Simulation summary

TiNbCrMn (F-43m); r2SCAN meta-GGA (remark: metallic, and in good metals electrons carry most of the heat); B/G ratio: 2.29; longitudinal acoustic velocity: 5.87 km/s; transverse sound velocity: 3.09 km/s; average sound velocity: 3.45 km/s; Debye temperature: 423 K; minimum lattice contribution to the thermal conductivity: 1.1 W m-1 K-1
CsSnBrCl2 (I4/mcm); r²SCAN+rVV10; Cs 5p orbital occupancy per atom: 6.0; occupied Cs 5p band centre relative to the VBM: -9.02 eV; Sn 5s orbital occupancy per atom: 1.9; occupied Sn 5s band centre relative to the VBM: -6.15 eV; Sn 5p orbital occupancy per atom: 1.4; Br 4p orbital occupancy per atom: 5.5
claudetite (arsenic trioxide) (P2_1/c); r²SCAN+rVV10; V/N: 15.3 Å³ per atom; vs observed: volume = 15.74 Å³/atom (diffraction)
RhPdAgSn (F-43m), 119Sn Mössbauer resonance; r2SCAN meta-GGA; Sn Mössbauer isomer shift with respect to CaSnO3 or SnO2: 1.43 mm/s; quadrupole splitting (QS) at the Sn site: 0.00 mm/s
RhIrP (F-43m); r2SCAN meta-GGA; bare plasma frequency ωpl: 7.46 eV; rms electron group velocity at EF: 10.5 ×10⁵ m/s; λ × ρ0: 9.33 ×10⁻¹⁶ Ω m²
VCr2Pt9 (P4/mmm); r2SCAN meta-GGA (remark: metallic, and in good metals electrons carry most of the heat); B/G ratio: 2.44; longitudinal acoustic velocity: 4.60 km/s; transverse sound velocity: 2.37 km/s; average sound velocity: 2.65 km/s; Debye temperature: 322 K; minimum lattice contribution to the thermal conductivity: 0.86 W m-1 K-1
Rb2KAgCl4 (Cmcm); r²SCAN+rVV10; energy above hull (E_hull): 61 meV/atom; cohesion energy: 3.20 eV/atom; mass density: 3.03 g/cm³
MnPtSe4 (P2/m); r²SCAN+rVV10; elastic tensor component C44: 46.3 GPa; elastic tensor component C55: 14.3 GPa; elastic tensor component C66: 12.7 GPa; elastic tensor component C15: 0.2 GPa; elastic tensor component C25: 9.1 GPa; elastic tensor component C35: -9.2 GPa
Rh2MnIn (P4/mmm); r2SCAN meta-GGA; net magnetization: 1.18 μ_B/atom
CaPd2In (Fm-3m); r2SCAN meta-GGA (remark: metallic, and in good metals electrons carry most of the heat); B/G ratio: 3.73; longitudinal acoustic velocity: 3.95 km/s; transverse sound velocity: 1.76 km/s; average sound velocity: 1.98 km/s; Debye temperature: 221 K; minimum lattice contribution to the thermal conductivity: 0.58 W m-1 K-1
Cs4CaMn3F12 (Im-3m); r²SCAN+U; net magnetization: 0.00 μ_B/atom
CN (Pnnm); r2SCAN meta-GGA; mean Bader effective charge QB of C: 1.16 e; mean Bader effective charge QB of N: -1.16 e
La10Sn3As3 (P-62m); r2SCAN meta-GGA; incompressibility: 55 GPa
CrIr8 (I4/mmm); r2SCAN meta-GGA; net magnetization: 0.05 μ_B/atom
Hf2CuGa3 (R-3m); r2SCAN meta-GGA; abs(CQ) for Cu: 11.0 MHz; highest-frequency Cu NQR line: 5.49 MHz; Ga-site Vzz: 5.57 ×10²¹ V/m²; ηQ(Ga): 0.91; abs(CQ) for Ga: 23.0 MHz; highest-frequency Ga NQR line: 13.0 MHz
C13H15ClO (P-1); r²SCAN+rVV10 shifted to the HSE06 gap; static index of refraction (electronic only): 1.79; ε_inf: 3.21; 589 nm refractive index: 1.87; long-wavelength refractive-index anisotropy: 0.497; Δn(589 nm): 0.641; threshold energy for direct absorption of 1 per micrometer: 3.52 eV